First-principles data

According to GLLB-SC, InAlP2 (P-4m2) (+0.8% uniaxial strain along [110]) has a theoretical minimum direct band gap of 2.855 eV. When Al0.5In0.5P (alloy, F-43m) is measured, the smallest direct gap is 2.61 eV (film, 6e+17 carriers per cm³, p-type cladding layer in laser structure, photoreflectance). At the PET-OMAD-S (machine-learned potential) level, calcite-type CdCO₃ shows an average κL at room temperature of 3.802 W m-1 K-1, a lattice thermal conductivity perpendicular to the c axis at room temperature of 3.870 W m-1 K-1, a c-axis phonon thermal conductivity κph at room temperature of 3.666 W m-1 K-1 and an isotopically pure lattice thermal conductivity κ_pure at room temperature, averaged over x, y and z of 3.841 W m-1 K-1. At the PET-OMAD-S (machine-learned potential) level, Al₄As₃Sb (P3m1) shows a bulk modulus of 62 GPa. At the DFT-PBEsol level, AlScN₂ (C2/m) shows a me* of 0.53 mₑ. At the DFT-PBEsol level, tetragonal TiH₂ (at 7.5 GPa) shows an a-axis length of 3.142 Å, a lattice parameter c of 4.039 Å, a mass per unit volume of 4.154 g/cm3, an average nearest-neighbor distance ⟨dNN⟩ of 1.868 Å, a shortest H–neighbor distance in the first coordination shell of 1.868 Å and a distance from H to its farthest first-shell neighbor of 2.222 Å. When TiH2 (tetragonal, I4/mmm) at ambient pressure is measured, the density is 3.9 g/cm³. When TiH2 (ε, face-centred tetragonal, I4/mmm) at ambient pressure is measured, a = 4.44 Å (face-centred tetragonal cell, cathodically formed hydride layer). According to DFT-PBEsol, KLiSe (P4/nmm) (+0.75% biaxial strain in the (110) plane) has an average volume per atom of 24.1 Å^3/atom. In the lab, unstrained KLiSe (P4/nmm) shows a volume of 24.62 Å³/atom (diffraction). At the DFT-PBE level, CsCl-type RuV (+5.4% shear strain between [001] and [110]) shows a DOS within ~0.2 eV of EF of 1.653 states/eV per atom, an average Fermi velocity of 2.899 10⁵ m/s, a strain-induced change in total energy of 13.21 meV/atom and a shearing stress of 5.601 GPa. According to DFT-PBE, hcp Mg (at 2 GPa) has a bulk modulus of 44 GPa. When Mg (hcp, P63/mmc) at ambient pressure is measured, the bulk modulus is 35.4 GPa (polycrystal).